First-principles data

Compound; Space group; Case; Method; Remark; Result; experiment
TaWMoAs3; R3; -; PBEsol; -; "C33 398.1 GPa; C44 176.9 GPa; Voigt-Reuss-Hill Poisson ratio ν_VRH 0.264; longitudinal sound velocity vl (polycrystalline) 5.486 km s⁻¹; S-wave velocity of the polycrystalline material 3.109 km s⁻¹; θD from the mean sound velocity 406.5 K"; -
AuCoCu; P3m1; +1% isotropic strain within the (112̄0) plane; EAM (force field); -; lowest zone-center optical phonon frequency (negative if imaginary) 66.54 1/cm; -
ordered Sn₀.₂₅Si₀.₂₅Ge₀.₅; Pmm2; -; LDA (VWN); -; calculated energy band gap 0.00 eV; -
BaPtSn₃; I4mm; constrained to the BaPtGe₃ lattice; PBEsol; -; bulk resistivity × MFP, c direction 21.62 10⁻¹⁶ Ω m²; -
Al₆CoIr₂Ti₃; Cmmm; -; HISS; -; V/N 14.3 Å^3/atom; -
PSe₂Ti₂; C2/m; -; r²SCAN+D3(BJ); -; D(E) averaged from about 0.4 eV below to about 0.4 eV above EF 0.374 states/eV per atom; -
Cu₂MoNi; P4/mmm; constrained to the MoRu₂Ni lattice; PBEsol; -; "D(E) averaged from about 0.2 eV below to about 0.2 eV above EF 1.148 states/eV per atom; average band velocity magnitude at EF 2.196 10⁵ m/s; spin polarization near the Fermi level -31.42 %; largest single-site spin moment (m_max) 1.115 μ_B"; -
ordered In₀.₇₅Al₀.₂₅As₀.₅Sb₀.₅; Pmm2; -; r²SCAN+SOC; -; V/N 30.2 Å^3/atom; -
Cu3Au-type InNi₃; -; uniaxially strained by -2.4% along [001]; HSE06; -; "D(E) averaged from about 0.2 eV below to about 0.2 eV above EF 0.320 states/eV per atom; spin polarization near the Fermi level -4.82 %; largest single-site spin moment (m_max) 0.627 μ_B; E_strained − E_unstrained 1.630 meV/atom; σ_uniaxial (tensile > 0) -1.325 GPa"; -
Mg2AgAlSe4; I-42m; +2.4% biaxial strain in the (001) plane; PBEsol; -; V/N 25.3 Å^3/atom; -
MgNb₂Ru₃; P4/mmm; -; HSE06; -; "arithmetic mean of the Voigt and Reuss shear moduli 112.8 GPa; Young's modulus (Voigt–Reuss–Hill average) 281.6 GPa; C11 385.8 GPa; C12 134.0 GPa; C13 87.51 GPa; C33 307.4 GPa"; -
SSc; P6̄m2; -; r2SCAN; doubtful; "basal-plane resistivity due to electron-phonon scattering at 300 K 75.01 μΩ-cm; e-ph resistivity at 300 K (I ∥ c) 105.5 μΩ-cm; electron-phonon coupling constant λ 1.017; mean free path of electrons at 300 K 1.448 nm"; "SSc (Fm-3m): resistivity 20 μΩ cm (300 K); SSc (rocksalt, Fm-3m): electron–phonon coupling constant 0.61 (ceramic, by McMillan's formula, specific heat with McMillan formula)"
HfRhPdCu; Pmmm; -; r²SCAN+D3(BJ)-ATM; -; "D(E) averaged from about 0.2 eV below to about 0.2 eV above EF 0.210 states/eV per atom; average band velocity magnitude at EF 3.614 10⁵ m/s"; -
vacancy-ordered double perovskite Br₆Cs₂Pt; Fm3̄m; -; LDA; -; calculated energy band gap 0.98 eV; optical gap 1.88 eV (powder)
Al₄As₅B; I4̄; -; MACE-MPA-0 (machine-learned potential); -; lowest zone-center optical phonon frequency (negative if imaginary) 110.6 1/cm; -
GeInO₃; P3̄1m; -; HSE06+D3(BJ); -; calculated energy band gap 2.84 eV; -